C15 CaRh₂ by DFT (r2SCAN) → unit-cell edge length a 7.502 Å; vs experiment: a = 7.525 Å (experimental value quoted from Wood and Compton)
ordered W₀.₇₅Mo₀.₂₅Te₂ (space group #187) by rev-vdW-DF2 → unit-cell edge length a 3.536 Å, lattice parameter c 28.21 Å
1T-hafnium(IV) selenide, P on the Se site, 12.5% P doping by PBE+D3(BJ) → unit-cell edge length a 3.688 Å, lattice parameter c 5.944 Å, mean dopant–neighbour distance over the 3 closest atoms 2.554 Å, relative variation of the volume per atom -3.466 %
half-Heusler BiNiY by DFT-PBEsol → unit-cell edge length a 6.390 Å; vs experiment: a = 6.41 Å (half-Heusler (MgAgAs type), single crystal, X-ray diffraction)
SnGe7Si4 (space group P3m1), P substituting for Si (next to 1 Si and 3 Sn), 6.25% P by DFT (r2SCAN) → unit-cell edge length a 3.998 Å, lattice parameter c 19.73 Å, mean dopant–neighbour distance over the 4 closest atoms 2.499 Å, relative variation of the volume per atom 0.135 %
ordered GaP₀.₂₅As₀.₇₅ (space group #8), Si on the Ga site (site 2 of 4), 12.5% Si doping by DFT-PBE → unit-cell edge length a 13.34 Å, unit-cell edge length b 4.032 Å, lattice parameter c 6.987 Å, mean dopant–neighbour distance over the 4 closest atoms 2.432 Å, relative variation of the volume per atom 0.722 %
chalcopyrite silver indium ditelluride by DFT (r2SCAN) → unit-cell edge length a 6.515 Å, lattice parameter c 12.84 Å, calculated density 5.826 g/cc, ⟨dNN⟩ 2.801 Å, minimum nearest-neighbour distance 2.794 Å; vs experiment: a = 6.42, c = 12.59 Å (chalcopyrite, 298 K), density = 6.12 g/cm³ (chalcopyrite, X-ray)
AlIn₂NP₂ (space group #156) by DFT-PBEsol → unit-cell edge length a 3.839 Å, lattice parameter c 9.511 Å, calculated density 4.549 g/cc, ⟨dNN⟩ 2.278 Å, minimum nearest-neighbour distance 2.157 Å
TiMoNH (space group R3m) by DFT-PBE → unit-cell edge length a 2.956 Å, lattice parameter c 14.87 Å, calculated density 7.033 g/cc, ⟨dNN⟩ 2.092 Å, minimum nearest-neighbour distance 2.073 Å
ordered Ga₀.₄Al₀.₆As₀.₈Sb₀.₂ (space group #8), Zn on the Ga site (next to 1 As and 3 Sb), 1 in every 6 substituted by DFT-PBEsol → unit-cell edge length a 7.016 Å, unit-cell edge length b 4.053 Å, lattice parameter c 16.90 Å, mean dopant–neighbour distance over the 4 closest atoms 2.515 Å, relative variation of the volume per atom -0.648 %
ordered CdSe₀.₂₅S₀.₇₅ (space group #215) by DFT-PBEsol → unit-cell edge length a 5.880 Å
ordered W₀.₇₅Mo₀.₂₅S₂ (space group #25), Sb on the S site (site 1 of 4), 1 in every 16 substituted by PBE+D3(BJ) → unit-cell edge length a 3.163 Å, unit-cell edge length b 12.32 Å, lattice parameter c 5.478 Å, mean dopant–neighbour distance over the 3 closest atoms 2.768 Å, relative variation of the volume per atom 2.368 %
Al₃As₂P (space group #9) by DFT-PBEsol → unit-cell edge length a 6.869 Å, unit-cell edge length b 11.90 Å, lattice parameter c 6.868 Å, calculated density 3.284 g/cc, ⟨dNN⟩ 2.402 Å, β (conventional cell) 109.4 °
vacancy-ordered double perovskite Cs2TeCl6 (space group Fm-3m) by DFT (r2SCAN) → unit-cell edge length a 10.57 Å; vs experiment: a = 10.445 Å
Bi3SbTe6 (space group Cm) by r²SCAN+D3(BJ) → unit-cell edge length a 21.04 Å, unit-cell edge length b 4.362 Å, lattice parameter c 7.566 Å, calculated density 7.296 g/cc, ⟨dNN⟩ 3.059 Å, β (conventional cell) 96.85 °
BiSbSeTe₂, 2D sheet by DFT-PBEsol → unit-cell edge length a 4.208 Å, unit-cell edge length b 7.307 Å, geometric thickness (center to center of the outermost atoms) 7.126 Å
yttrium nickel borocarbide (space group #139) by DFT-PBE → unit-cell edge length a 3.544 Å, lattice parameter c 10.41 Å, calculated density 6.094 g/cc, ⟨dNN⟩ 1.862 Å, minimum nearest-neighbour distance 1.495 Å; vs experiment: a = 3.528, c = 10.546 Å (polycrystal, X-ray diffraction)
titanium (space group #63) by DFT-PBE → unit-cell edge length a 2.933 Å, unit-cell edge length b 5.081 Å, lattice parameter c 4.642 Å, calculated density 4.596 g/cc, ⟨dNN⟩ 2.873 Å, average distance between Ti and its 12 nearest neighbours 2.903 Å; vs experiment: Ti (P63/mmc): density = 4.5 g/cm³ (298 K)
NbWB2 (space group Amm2) by DFT (LDA) → unit-cell edge length a 3.095 Å, unit-cell edge length b 3.200 Å, lattice parameter c 8.521 Å, calculated density 11.74 g/cc, ⟨dNN⟩ 2.096 Å, minimum nearest-neighbour distance 1.849 Å
ordered CdSe₀.₅Te₀.₅ (space group #156) by DFT-PBE → unit-cell edge length a 4.535 Å, lattice parameter c 7.424 Å, calculated density 5.416 g/cc, ⟨dNN⟩ 2.734 Å, minimum nearest-neighbour distance 2.686 Å
InGa2Al2As5 (space group R3m), Ge substituting for As (next to 4 Al), 6.67% Ge by DFT-PBEsol → unit-cell edge length a 4.082 Å, lattice parameter c 49.89 Å, mean dopant–neighbour distance over the 4 closest atoms 2.455 Å, relative variation of the volume per atom 0.229 %
ordered Cd₀.₄Zn₀.₆S₀.₈Se₀.₂ (space group #160) by DFT-PBEsol → unit-cell edge length a 3.947 Å, lattice parameter c 48.86 Å, calculated density 4.748 g/cc, ⟨dNN⟩ 2.390 Å, minimum nearest-neighbour distance 2.311 Å
Zr2W2C3 (space group R3m), V substituting for W (site 1 of 2), 1 in 8 by DFT-PBEsol → unit-cell edge length a 3.145 Å, lattice parameter c 30.36 Å, mean dopant–neighbour distance over the 3 closest atoms 2.041 Å, relative variation of the volume per atom -0.421 %
cubic SrF2 (space group Fm-3m), S substituting for F, 1 in 16 by DFT (r2SCAN) → unit-cell edge length a 5.913 Å, mean dopant–neighbour distance over the 4 closest atoms 2.724 Å, relative variation of the volume per atom 6.118 %
InN (space group F-43m), Ge substituting for N, 1 in 16 by DFT (r2SCAN) → unit-cell edge length a 5.072 Å, mean dopant–neighbour distance over the 4 closest atoms 2.499 Å, relative variation of the volume per atom 4.060 %
diamond cubic Si (space group Fd-3m) by DFT-PBEsol → unit-cell edge length a 5.440 Å, calculated density 2.317 g/cc, ⟨dNN⟩ 2.356 Å, average distance between Si and its 4 nearest neighbours 2.356 Å; vs experiment: a = 5.4 Å (approximate, rounded value), density = 2.33 g/cm³ (bulk)
As₃GaIn₂ (space group #156), Ge on the As site (site 4 of 6), 5.56% Ge doping by DFT-PBEsol → unit-cell edge length a 4.186 Å, lattice parameter c 20.82 Å, mean dopant–neighbour distance over the 4 closest atoms 2.476 Å, relative variation of the volume per atom -0.379 %
ordered Ge₀.₃₁₂₅Si₀.₆₈₇₅ (space group #6) by DFT-PBEsol → unit-cell edge length a 6.756 Å, unit-cell edge length b 3.900 Å, lattice parameter c 12.91 Å
PdS2 (space group Pbca) by PBE+D3(BJ) → unit-cell edge length a 5.522 Å, unit-cell edge length b 5.586 Å, lattice parameter c 7.084 Å; vs experiment: a = 5.46, b = 5.541, c = 7.531 Å (powder, on the paper's own axes)
niobium(III) nitride (space group #225) by DFT-PBEsol → unit-cell edge length a 4.380 Å, calculated density 8.453 g/cc, ⟨dNN⟩ 2.190 Å, average distance between N and its 6 nearest neighbours 2.190 Å; vs experiment: a = 4.394 Å (NaCl type, 298 K), density = 8.3 g/cm³ (δ, cubic)
BiSb₃Se₂Te₄ (space group #160) by PBE+D3(BJ) → unit-cell edge length a 4.217 Å, lattice parameter c 58.69 Å
CuZn (space group R-3m), Al substituting for Zn, 1 in 16 by DFT-PBEsol → unit-cell edge length a 2.616 Å, lattice parameter c 12.49 Å, mean dopant–neighbour distance over the 12 closest atoms 2.600 Å, relative variation of the volume per atom 0.268 %